r2SCAN+rVV10 run on PtMnSe₄ in No. 12 finished: V/N = 21.2 Å3/atom
DFT-PBEsol run on Ni₄Pt₂FeMn in No. 25, (001) plane strained biaxially by -1.6% finished: V/N = 11.9 Å3/atom
hybrid DFT (HSE06) run on PbSn2Te3 in P-3m1 finished: V/N = 32.9 Å3/atom
DFT (r2SCAN) run on Tl₃Pd₄ in No. 148 finished: V/N = 18.8 Å3/atom
DFT-PBEsol run on L12 Pd₃Ti in No. 221, uniaxial [111] strain of -2.4% finished: V/N = 14.3 Å3/atom; vs experimental value: unstrained Pd3Ti (Pm-3m): volume = 13.94 Å³/atom (diffraction)
DFT (r2SCAN) run on TiRu2Al5 in Cm finished: V/N = 14.9 Å3/atom
DFT-PBEsol run on TiHfCd₂O₆ in No. 146, uniaxial [0001] strain of -1.5% finished: V/N = 12.3 Å3/atom
rVV10 run on UNTe in No. 129 finished: V/N = 21.7 Å3/atom; vs experimental value: volume = 19.60 Å³/atom (diffraction)
HISS run on Ni2CuAl in P4/mmm finished: V/N = 11.2 Å3/atom
DFT-PBEsol run on Ga₃N₂As in No. 146 finished: V/N = 14.6 Å3/atom
WC run on Ru₃NbO₈ in No. 12 finished: V/N = 10.8 Å3/atom
rVV10 run on AlCoIrMn in No. 129, uniaxial [001] strain of +0.8% finished: V/N = 13.1 Å3/atom
DFT-PBEsol run on CsO₃Cl in No. 160 finished: V/N = 19.3 Å3/atom; vs experimental value: volume = 19.67 Å³/atom (298 K, diffraction)
hybrid DFT (HSE06) run on FeSi-type CoSi, uniaxial [111] strain of +2% finished: V/N = 10.4 Å3/atom
PET-OMat-S+D3(BJ) (machine-learned potential) run on C₁₆H₈N₂ in No. 2 finished: V/N = 10.0 Å3/atom; vs experimental value: volume = 10.38 Å³/atom (103 K, diffraction)
DFT (LDA) run on dreyerite (VBiO₄) finished: V/N = 13.9 Å3/atom; vs experimental value: volume = 14.63 Å³/atom (diffraction)
r2SCAN+SOC run on W₃Si₄ in No. 139 finished: V/N = 13.7 Å3/atom
DFT (r2SCAN) run on Cu3PTe4 in P-43m finished: V/N = 25.7 Å3/atom
MACE-MPA-0 (machine-learned potential) run on Sc3CuO in Cmcm, at 1.5 GPa finished: V/N = 16.0 Å3/atom
hybrid DFT (HSE06) run on Cd₇MgSeTe₇ in No. 25 finished: V/N = 34.3 Å3/atom
DFT (r2SCAN) run on Ti2NbCu6Al3 in P4/mmm, -0.5% biaxial strain in the (001) plane (remark: doubtful) finished: V/N = 13.6 Å3/atom
DFT (LDA) run on Mg6SnO8 in Fm-3m finished: V/N = 10.0 Å3/atom
PET-OMAD-S (machine-learned potential) run on Ti₂Al₂O₇ in No. 15, uniaxial [001] strain of +1.5% finished: V/N = 12.2 Å3/atom
DFT (r2SCAN) run on BaSr2FeO5 in Immm, spins alternating (110) planes (remark: doubtful) finished: V/N = 14.7 Å3/atom